DFT results

ZnGePAs (Cc) by MS-PBEl => hole mass (harmonic mean over directions) 0.165 m_e
Cs3RbBr4 (Cmmm), +3% uniaxial strain along [001], other dimensions held by revTPSS => theoretical band gap 4.7 eV
ZrMo2CN2 (#107) by GGA-PBEsol => lowest optical phonon at the zone centre (negative if imaginary) -152.0 cm⁻¹
Mn2GeS4 (#121) by GGA-PBEsol => net moment 0.0 μB/atom
lead(II) telluride (PbTe) (#194), ε_[11-20] = -1.6%, uniaxial by PBEsol0 => theoretical band gap 0.8 eV; vs lab value: unstrained PbTe (Fm-3m): band gap 0.32 eV (direct)
CdZn4S2Se3 (#160) by r²SCAN+D3(BJ)-ATM => mean electronic relative permittivity 6.047, long-wavelength refractive index (mean over directions) 2.459
Mn3Pb intermetallic (#225) by HSE (remark: not the ground state; without LO-TO splitting) => top optical phonon 163 cm-1
InGa3Al2Sb6 (indium gallium aluminum antimonide) (#25) by GGA-PBEsol => transverse speed of sound in a polycrystal 2.341 km/s, elastic Debye temperature 250.2 K
Sr2Si3GeO10 (P-1) by PBEsol+D3 => mean electron mass 0.50 m_e
HfZnIn2 intermetallic (#123) by r²SCAN => density of states within about 0.2 eV of the Fermi level 0.283 states/eV per atom
silver selenate (Ag2SeO4) (#70) by GGA-PBEsol => energy of formation -0.4 eV/atom; vs lab value: formation enthalpy -420.5 kJ/mol (compiled standard enthalpy of formation)
Mg2Cd3Se2Te3 (#44) by GGA-PBEsol => transverse speed of sound in a polycrystal 1.654 km/s, elastic Debye temperature 176.0 K
LaZrSbO6 (P312) by optB88-vdW => theoretical smallest direct gap 3.358 eV
MgTiCuZn intermetallic (#216) by rev-vdW-DF2 => volume 15 Å³/atom
TiTaC (titanium tantalum carbide) (#160) by GGA-PBEsol => volume 13 Å³/atom
Au3Ag4 (Immm), +3.6% uniaxial strain along [010] by HSE => theoretical band gap 0.0 eV
MgTlO6I (#149) by MACE-MPA-0 (machine-learned potential) => energy of formation -1.2 eV/atom
zinc-blende gallium antimonide by r²SCAN => energy of formation -0.2 eV/atom; vs lab value: formation enthalpy -41.9 kJ/mol
LaAuSi2 (R-3m), on the lattice of LaRhSi2 by GGA-PBEsol => resistivity times mean free path, ρλ (in the basal plane) 40.20 10⁻¹⁶ Ω m², resistivity times mean free path, ρλ (along c) 52.49 10⁻¹⁶ Ω m²
tantala (Ta2O5) (#12), under 9 GPa by r²SCAN => density 8.135 g/cm³, mean distance to the nearest neighbour 1.899 Å, shortest distance from O to its first shell of neighbours 1.881 Å, longest distance from O to its first shell of neighbours 2.034 Å, change in volume -26.44 %; vs lab value: Ta2O5 (rhombic) at ambient pressure: density 8.2 g/cm³
NaRhCl6 (sodium rhodium chloride) (#148) by SevenNet-0 (machine-learned potential) (remark: doubtful: it relaxed to a cell whose proportions differ from the given one's by over 8%) => energy of formation -0.8 eV/atom
Li6PO5F (#216) by GGA-PBEsol => volume 10 Å³/atom
InAlB2Sb3P (#25) by BLYP (remark: doubtful: it includes the strain energy of another functional's geometry) => energy of mixing from InAlB2P4 and InAlB2Sb4 in the Pmm2 structure 29.05 meV/atom
Cu2ZnPbO4 (copper zinc lead oxide) (#12) by r²SCAN-L => density of states within about 0.2 eV of the Fermi level 0.323 states/eV per atom